LAK gives Nb2CuAl (Pmmm) a DOS near EF (about ±0.2 eV) of 0.541 states/eV per atom.
PW91 gives Cu4KSe3 (P4/mmm) a DOS near EF (about ±0.2 eV) of 0.386 states/eV per atom.
PBE predicts that ordered AlP0.5As0.5 (R3m) has a computed Eg (direct) of 2.095 eV.
PBE+U gives Cu6MnO4 (P42/nmc) a formation energy of -0.74 eV/atom.
PBEsol gives LuO3Y (P3m1) a calculated density of 8.148 g/cm³, a mean nearest-neighbor separation of 2.223 Å, an a-axis length of 3.583 Å, a c-axis length of 5.717 Å and a Lu-site bond length averaged over the 7 nearest neighbours of 2.311 Å.
r²SCAN gives δ-AuSn (P63/mmc) a DOS at the Fermi level of 0.313 states/eV per atom and an average band velocity magnitude at EF of 11.90 10⁵ m/s.
HSEsol predicts that Al2MnTe4 (I-42m) (shear strain of +3.6% between the [001] and [100] directions) has a maximum site-projected spin moment of 4.431 μB.
PET-OMAD-S+D3(BJ) (machine-learned potential) predicts that AgBiI4 (Imma) (+1.5% shear strain between [100] and [001]) has an E_strained − E_unstrained of 0.224 meV/atom and a shear stress of 0.139 GPa.
PBE gives body-centered cubic titanium a DOS near EF (about ±0.2 eV) of 2.315 states/eV per atom and an average band velocity magnitude at EF of 2.984 10⁵ m/s.
PBE gives Ge3La2Ni4P (P4mm) an atomic volume of 17.0 Å3/atom.
HSE06@PBE gives ordered InSe0.5S0.5 (P6_3mc) (at 4 GPa) a computed Eg (direct) of 1.504 eV.
PBE gives O5TaV (P2_1/m) (+1.2% isotropic strain within the (001) plane) an atomic volume of 13.3 Å3/atom. In the lab, unstrained O5TaV (Pnma) shows a volume of 16.19 Å³/atom (diffraction).
PBE+D3(BJ) predicts that ordered In1.5Ga0.5O3 (R32) (remark: doubtful: it includes the strain energy of another functional's geometry) has a formation energy of -1.61 eV/atom.
r²SCAN gives AgAsCoO4 (P2_1/c) a maximum site-projected spin moment of 2.660 μB.
WC predicts that niobium pentoxide (Cmmm) (uniaxially strained by -1.2% along [100]) has an atomic volume of 13.8 Å3/atom. Experiment gives unstrained Nb2O5 (C2/c) a volume of 11.91 Å³/atom (diffraction).
PBEsol gives ordered Sn0.25Si0.25Ge0.5 (Cm) an atomic volume of 24.7 Å3/atom.
RPBE predicts that HfO6Pb2Ru (C2/m) has a DOS near EF (about ±0.2 eV) of 0.295 states/eV per atom, a spin polarisation near the Fermi level of -97.38 % and a maximum site-projected spin moment of 1.369 μB.
PET-OMat-S (machine-learned potential) predicts that Pd3Ni3GeSi2 (Pm) (-3% uniaxial strain along [100]) has an atomic volume of 13.1 Å3/atom.
SevenNet-l3i5 (machine-learned potential) predicts that CoNiO2 (R-3m) (+2.4% isotropic strain within the (11-20) plane) (remark: doubtful: it relaxed to a cell whose proportions differ from the given one's by over 8%) has an atomic volume of 10.1 Å3/atom.
HSE06@PBE gives cubic spinel zinc indate (uniaxially strained by +2.4% along [001]) a computed bandgap energy of 2.56 eV.
optB88-vdW predicts that O7OsSr3Zr (I4mm) has a net magnetic moment μ of 0.01 μ_B/atom.
optB88-vdW gives CaCuP (P6_3/mmc) (-0.5% isotropic strain within the (0001) plane) a DOS near EF (about ±0.2 eV) of 0.155 states/eV per atom.
r2SCAN+D3(BJ) predicts that arsenic sulfoiodide (Pnma) (-2% isotropic strain within the (001) plane) has an a-axis length of 8.337 Å, a lattice parameter b of 3.782 Å, a c-axis length of 10.18 Å, a calculated density of 4.840 g/cm³, a mean nearest-neighbor separation of 2.487 Å and a shortest As nearest-neighbour distance of 2.270 Å.
PBE gives SnGe2SiO8 (Pmmm) (+2% uniaxial strain along [010], other dimensions held) an electron band mass of 0.21 m_e.